Relaxed structures from a DFT study of interstitial Na in ZnS (F-43m)

They can include metastable forms and reference structures, such as a clean host or a free molecule. Learned potentials proposed many of the starting structures, and made any amorphous part.

A periodic cell (NaS27Zn27, charge +1), relaxed in r2SCAN with forces of up to 0.12 eV/Å left:
55
Lattice="-8.0852 0 8.0852 0 8.0852 8.0852 -8.0852 8.0852 0" pbc="T T T"
Zn -2.687 2.689 0.005
Zn -5.4 5.4 0.008
Zn -8.084 8.083 0.001
Zn -2.686 0.005 2.688
Zn -5.386 2.701 2.701
Zn -0.003 2.687 2.689
Zn -8.079 5.401 2.687
Zn -2.699 5.387 2.699
Zn -5.4 8.082 2.687
S -4.042 4.039 4.046
S -6.733 6.729 4.043
S -9.436 9.431 4.04
Zn -8.086 8.086 5.343
Zn -5.397 0.007 5.402
Zn -8.082 2.686 5.4
Zn -2.698 2.7 5.385
Zn -5.388 5.388 5.388
Zn -0.008 5.398 5.404
Zn -2.685 8.083 5.398
Zn -10.647 5.524 5.52
Zn -5.523 10.652 5.521
S -6.732 4.032 6.736
S -4.038 6.728 6.734
S -12.129 9.435 6.735
S -9.441 12.123 6.738
S -9.363 6.798 6.811
S -6.8 9.358 6.806
Zn -5.399 2.687 8.084
Zn -8.085 5.335 8.087
Zn -2.687 5.401 8.084
Zn -10.832 8.088 8.087
Zn -5.337 8.086 8.089
Zn -8.086 10.828 8.087
S -9.436 4.033 9.441
S -12.129 6.728 9.44
S -6.811 6.802 9.366
S -14.824 9.427 9.434
S -9.372 9.364 9.371
S -4.037 9.434 9.442
S -12.125 12.12 9.436
S -6.732 12.124 9.44
S -9.433 14.819 9.437
Zn -10.651 10.655 10.649
Zn -5.522 5.527 10.655
Zn -8.089 8.091 10.834
S -9.435 6.726 12.132
S -12.129 9.429 12.13
S -6.73 9.432 12.134
S -14.82 12.124 12.131
Na -12.127 12.129 12.132
S -9.433 12.123 12.129
S -12.127 14.817 12.131
S -9.432 9.427 14.827
S -12.128 12.123 14.825
S -14.82 14.816 14.823

A periodic cell (NaS64Zn64, charge +1), relaxed in r2SCAN:
129
Lattice="-10.7802 0 10.7802 0 10.7802 10.7802 -10.7802 10.7802 0" pbc="T T T"
Zn -0.004 0.006 0.004
Zn -2.691 2.692 0.004
Zn -5.377 5.38 0.01
Zn -8.096 8.098 0.013
Zn -2.691 0.006 2.691
Zn -5.381 2.698 2.696
Zn -0.004 2.692 2.691
Zn -8.08 5.394 2.7
Zn -2.697 5.382 2.696
Zn -10.778 8.095 2.698
Zn -5.392 8.082 2.7
Zn -8.094 10.779 2.698
S -4.044 4.043 4.045
S -6.736 6.736 4.043
S -9.43 9.428 4.046
S -12.128 12.127 4.042
Zn -5.377 0.013 5.377
Zn -8.08 2.702 5.392
Zn -2.696 2.698 5.381
Zn -10.772 5.393 5.391
Zn -5.391 5.393 5.392
Zn -0.01 5.379 5.377
Zn -13.463 8.099 5.38
Zn -8.082 8.084 5.391
Zn -2.7 8.082 5.392
Zn -10.779 10.78 5.381
Zn -5.392 10.774 5.392
Zn -8.096 13.465 5.38
S -6.736 4.042 6.737
S -9.431 6.736 6.737
S -4.042 6.736 6.737
S -12.124 9.429 6.736
S -6.737 9.43 6.737
S -14.823 12.127 6.735
S -9.43 12.123 6.735
S -12.128 14.823 6.734
Zn -8.097 0.016 8.099
Zn -10.778 2.699 8.094
Zn -5.392 2.702 8.081
Zn -13.464 5.381 8.097
Zn -8.082 5.393 8.082
Zn -2.7 5.393 8.081
Zn -10.773 8.084 8.082
Zn -5.391 8.084 8.082
Zn -0.014 8.098 8.098
Zn -13.441 10.813 8.061
Zn -8.082 10.775 8.082
Zn -2.698 10.78 8.094
Zn -10.81 13.444 8.06
Zn -5.38 13.466 8.095
Zn -16.026 8.235 8.228
Zn -8.231 16.031 8.23
S -9.429 4.044 9.43
S -12.124 6.734 9.43
S -6.737 6.736 9.432
S -9.427 9.427 9.428
S -4.045 9.428 9.43
S -17.519 12.13 9.431
S -12.126 12.128 9.443
S -6.734 12.124 9.43
S -14.826 14.825 9.427
S -12.131 17.519 9.431
S -14.74 9.514 9.517
S -9.513 14.742 9.514
Zn -8.094 2.699 10.779
Zn -10.779 5.382 10.779
Zn -5.391 5.393 10.773
Zn -13.441 8.062 10.812
Zn -8.082 8.084 10.773
Zn -2.698 8.095 10.779
Zn -16.194 10.816 10.815
Zn -10.771 10.775 10.771
Zn -5.381 10.78 10.778
Zn -8.059 13.444 10.81
Zn -13.482 13.485 10.773
Zn -10.813 16.197 10.814
S -12.128 4.04 12.128
S -14.823 6.733 12.129
S -9.43 6.734 12.124
S -17.519 9.429 12.131
S -12.126 9.443 12.127
S -6.735 9.43 12.124
S -20.213 12.126 12.128
S -14.81 12.128 12.129
S -9.442 12.127 12.127
S -4.042 12.126 12.128
S -17.52 14.825 12.126
S -12.127 14.812 12.128
S -6.733 14.823 12.129
S -14.826 17.519 12.126
S -9.429 17.519 12.132
S -12.127 20.212 12.128
Zn -10.811 8.062 13.442
Zn -8.061 10.814 13.441
Zn -16.194 13.445 13.444
Zn -13.443 16.195 13.444
Zn -8.098 5.381 13.463
Zn -5.38 8.099 13.463
Zn -13.482 10.774 13.483
Zn -10.772 13.485 13.482
S -9.516 9.514 14.741
S -14.744 14.742 14.745
S -12.128 6.733 14.824
S -14.826 9.425 14.827
S -17.52 12.124 14.826
S -12.128 12.128 14.812
S -6.734 12.128 14.824
S -20.212 14.821 14.823
S -9.426 14.825 14.827
S -17.519 17.519 14.83
S -12.125 17.519 14.826
S -14.822 20.211 14.823
Zn -8.23 8.236 16.03
Zn -16.029 16.035 16.024
Zn -10.815 10.816 16.195
Zn -13.444 13.445 16.194
S -12.13 9.429 17.52
S -14.825 12.124 17.52
S -9.43 12.13 17.52
S -17.518 14.83 17.518
S -12.125 14.825 17.521
S -20.208 17.518 17.519
Na -17.521 17.523 17.522
S -14.829 17.518 17.519
S -17.518 20.208 17.519
S -12.127 12.126 20.214
S -14.822 14.821 20.213
S -17.517 17.517 20.208
S -20.212 20.211 20.213

A periodic cell (NaS27Zn27, charge +1), relaxed in r2SCAN:
55
Lattice="-8.0852 0 8.0852 0 8.0852 8.0852 -8.0852 8.0852 0" pbc="T T T"
Zn -0.054 0.051 0.056
Zn -2.649 2.647 0.052
Zn -5.395 5.397 0.129
Zn -2.646 0.052 2.649
Zn -0.052 2.646 2.649
Zn -5.382 2.702 2.701
Zn -8.082 5.402 2.703
Zn -2.701 5.381 2.703
Zn -5.402 8.082 2.703
S -4.045 4.039 4.046
S -6.736 6.731 4.048
S -9.433 9.429 4.055
Zn -5.387 0.13 5.388
Zn -8.084 2.702 5.402
Zn -2.701 2.703 5.384
Zn -10.658 5.394 5.391
Zn -5.391 5.391 5.393
Zn -0.128 5.398 5.397
Zn -8.082 8.081 5.383
Zn -2.702 8.083 5.402
Zn -5.392 10.661 5.391
S -6.737 4.038 6.739
S -4.045 6.733 6.739
S -9.416 6.749 6.758
S -12.113 9.447 6.758
S -6.753 9.411 6.753
S -9.449 12.108 6.756
Zn -5.401 2.703 8.084
Zn -8.081 5.381 8.082
Zn -2.702 5.401 8.082
Zn -10.777 8.093 8.092
Zn -5.382 8.083 8.082
Zn -8.089 10.777 8.091
S -9.434 4.045 9.435
S -6.756 6.75 9.417
S -14.816 9.428 9.436
S -9.434 9.431 9.434
S -4.05 9.427 9.436
S -12.112 12.109 9.42
S -9.436 14.81 9.437
S -12.111 6.75 9.455
S -6.754 12.109 9.453
Zn -5.393 5.39 10.658
Zn -8.092 8.094 10.776
Zn -10.778 10.777 10.779
S -9.452 6.752 12.112
S -12.115 9.41 12.116
S -6.755 9.447 12.114
S -14.882 12.066 12.075
S -9.418 12.109 12.115
S -12.073 14.872 12.074
Na -13.479 13.476 13.48
S -9.435 9.428 14.82
S -12.072 12.066 14.884
S -14.879 14.875 14.884

A periodic cell (NaS27Zn27, charge +1), relaxed in HSE06:
55
Lattice="-8.0852 0 8.0852 0 8.0852 8.0852 -8.0852 8.0852 0" pbc="T T T"
Zn -2.687 2.689 0.005
Zn -5.4 5.4 0.008
Zn -8.084 8.083 0.001
Zn -2.686 0.005 2.688
Zn -5.386 2.701 2.701
Zn -0.003 2.687 2.689
Zn -8.079 5.401 2.687
Zn -2.699 5.387 2.699
Zn -5.4 8.082 2.687
S -4.042 4.039 4.046
S -6.733 6.729 4.043
S -9.436 9.431 4.04
Zn -8.086 8.086 5.343
Zn -5.397 0.007 5.402
Zn -8.082 2.686 5.4
Zn -2.698 2.7 5.385
Zn -5.388 5.388 5.388
Zn -0.008 5.398 5.404
Zn -2.685 8.083 5.398
Zn -10.647 5.524 5.52
Zn -5.523 10.652 5.521
S -6.732 4.032 6.736
S -4.038 6.728 6.734
S -12.129 9.435 6.735
S -9.441 12.123 6.738
S -9.363 6.798 6.811
S -6.8 9.358 6.806
Zn -5.399 2.687 8.084
Zn -8.085 5.335 8.087
Zn -2.687 5.401 8.084
Zn -10.832 8.088 8.087
Zn -5.337 8.086 8.089
Zn -8.086 10.828 8.087
S -9.436 4.033 9.441
S -12.129 6.728 9.44
S -6.811 6.802 9.366
S -14.824 9.427 9.434
S -9.372 9.364 9.371
S -4.037 9.434 9.442
S -12.125 12.12 9.436
S -6.732 12.124 9.44
S -9.433 14.819 9.437
Zn -10.651 10.655 10.649
Zn -5.522 5.527 10.655
Zn -8.089 8.091 10.834
S -9.435 6.726 12.132
S -12.129 9.429 12.13
S -6.73 9.432 12.134
S -14.82 12.124 12.131
Na -12.127 12.129 12.132
S -9.433 12.123 12.129
S -12.127 14.817 12.131
S -9.432 9.427 14.827
S -12.128 12.123 14.825
S -14.82 14.816 14.823

A periodic cell (NaS27Zn27, net moment 1 μB), relaxed in HSE06:
55
Lattice="-8.0852 0 8.0852 0 8.0852 8.0852 -8.0852 8.0852 0" pbc="T T T"
Zn -2.692 2.691 0
Zn -5.399 5.397 0.005
Zn -2.686 0.002 2.689
Zn -5.388 2.7 2.699
Zn -8.082 5.398 2.688
Zn -2.698 5.389 2.699
Zn -5.397 8.084 2.691
Zn -8.084 10.775 2.693
S -4.043 4.039 4.046
S -6.734 6.728 4.041
S -9.437 9.431 4.04
Zn -8.084 8.087 5.346
Zn -5.399 0.004 5.402
Zn -2.697 2.699 5.389
Zn -5.389 5.391 5.39
Zn -0.004 5.397 5.402
Zn -2.69 8.085 5.397
Zn -10.644 5.53 5.527
Zn -5.526 10.645 5.527
S -6.732 4.03 6.734
S -4.037 6.728 6.736
S -12.131 9.434 6.735
S -9.438 12.126 6.737
S -9.359 6.803 6.815
S -6.806 9.357 6.81
Zn -8.085 0.003 8.086
Zn -8.085 5.336 8.088
Zn -2.686 5.399 8.085
Zn -10.83 8.087 8.089
Zn -5.341 8.088 8.087
Zn -13.48 10.775 8.088
Zn -8.085 10.825 8.087
S -9.438 4.03 9.441
S -12.132 6.726 9.44
S -6.811 6.803 9.362
S -14.823 9.427 9.435
S -9.363 9.357 9.365
S -4.036 9.432 9.441
S -12.123 12.123 9.436
S -6.733 12.126 9.439
S -9.429 14.821 9.433
Zn -5.525 5.53 10.649
Zn -10.646 10.646 10.646
Zn -8.088 8.088 10.831
S -9.436 6.726 12.135
S -12.129 9.427 12.13
S -6.731 9.432 12.135
S -14.822 12.124 12.135
Na -12.127 12.126 12.131
S -9.433 12.124 12.126
S -12.128 14.822 12.132
Zn -8.087 10.775 13.48
S -9.433 9.428 14.826
S -12.131 12.124 14.824
S -14.824 14.819 14.827

A periodic cell (NaS27Zn27, charge +1), relaxed in DD-RSH-CAM with forces of up to 0.12 eV/Å left:
55
Lattice="-8.0852 0 8.0852 0 8.0852 8.0852 -8.0852 8.0852 0" pbc="T T T"
Zn -0.002 0.003 0.003
Zn -5.395 5.394 -0.001
Zn -5.388 2.7 2.7
Zn -8.088 5.394 2.692
Zn -2.698 5.39 2.7
Zn -10.77 8.086 2.689
Zn -5.394 8.087 2.694
Zn -8.084 10.772 2.69
S -4.042 4.039 4.043
S -6.732 6.725 4.037
S -9.439 9.436 4.042
Zn -8.084 8.085 5.34
Zn -8.086 2.691 5.398
Zn -2.7 2.702 5.39
Zn -5.386 5.388 5.388
Zn -2.694 8.087 5.398
Zn -10.647 5.527 5.524
Zn -5.523 10.65 5.525
S -6.73 4.033 6.735
S -4.036 6.726 6.738
S -12.136 9.431 6.732
S -9.433 12.131 6.731
S -9.36 6.803 6.814
S -6.805 9.361 6.807
Zn -8.085 5.333 8.088
Zn -10.834 8.086 8.089
Zn -5.336 8.088 8.085
Zn -13.479 10.775 8.088
Zn -8.086 10.831 8.088
Zn -2.69 10.772 8.084
Zn -10.774 13.478 8.087
S -9.44 4.03 9.442
S -12.136 6.727 9.44
S -6.807 6.804 9.359
S -14.818 9.427 9.435
S -9.363 9.357 9.371
S -4.036 9.433 9.443
S -6.732 12.131 9.441
S -9.432 14.815 9.434
S -12.133 12.128 9.461
Zn -10.651 10.655 10.644
Zn -5.527 5.53 10.656
Zn -8.083 8.083 10.836
S -9.439 6.729 12.14
S -6.732 9.434 12.137
S -12.126 9.454 12.13
S -14.8 12.118 12.131
Na -12.129 12.128 12.132
S -9.458 12.121 12.131
S -12.124 14.797 12.13
Zn -8.082 5.398 13.482
Zn -5.399 8.082 13.483
S -9.433 9.428 14.821
S -12.125 12.121 14.801
S -14.824 14.818 14.829

A periodic cell (NaS27Zn27, net moment 1 μB), relaxed in DD-RSH-CAM with forces of up to 0.12 eV/Å left:
55
Lattice="-8.0852 0 8.0852 0 8.0852 8.0852 -8.0852 8.0852 0" pbc="T T T"
Zn -0.001 0.004 0.003
Zn -5.388 2.701 2.7
Zn -2.698 5.388 2.7
Zn -10.775 8.081 2.693
S -4.041 4.038 4.045
S -6.73 6.725 4.036
S -9.441 9.437 4.038
Zn -8.085 8.086 5.337
Zn -2.699 2.701 5.391
Zn -5.387 5.387 5.389
Zn -10.639 5.534 5.532
Zn -5.53 10.636 5.533
S -6.729 4.026 6.733
S -4.033 6.725 6.733
S -12.137 9.434 6.732
S -9.438 12.133 6.733
S -9.35 6.813 6.823
S -6.819 9.347 6.822
Zn -8.087 5.328 8.087
Zn -10.836 8.086 8.089
Zn -5.334 8.088 8.086
Zn -13.473 10.78 8.094
Zn -8.086 10.833 8.088
Zn -10.777 13.477 8.091
S -9.44 4.025 9.444
S -12.138 6.726 9.443
S -6.819 6.812 9.352
S -9.351 9.346 9.354
S -14.82 9.432 9.435
S -4.033 9.436 9.445
S -6.731 12.133 9.442
S -9.432 14.818 9.434
S -12.126 12.125 9.465
Zn -5.531 5.535 10.645
Zn -10.641 10.638 10.641
Zn -13.477 8.093 10.782
Zn -8.087 8.086 10.838
Zn -16.162 10.778 10.784
Zn -8.09 13.478 10.779
S -9.44 6.726 12.14
S -6.729 9.435 12.139
S -12.127 9.456 12.129
S -14.794 12.123 12.133
Na -12.127 12.125 12.131
S -9.461 12.124 12.127
S -12.125 14.795 12.13
Zn -10.781 8.093 13.478
Zn -8.094 10.781 13.475
Zn -16.165 13.478 13.48
Zn -13.479 16.165 13.481
S -9.433 9.431 14.823
S -12.129 12.123 14.797
S -14.824 14.82 14.827
Zn -10.782 10.78 16.164
Zn -13.478 13.477 16.167
